{"formula": "WC-type NbN", "case": "at 4.5 GPa", "xc": "PET-OMat-S (machine-learned potential)", "mean atomic volume [Å³ per atom]": 11, "experiment": "NbN (P-6m2) at ambient pressure: volume 10.44 Å³/atom (diffraction)"}
{"formula": "rutile RhO2", "xc": "vdW-DF-C09", "mean atomic volume [Å³ per atom]": 10}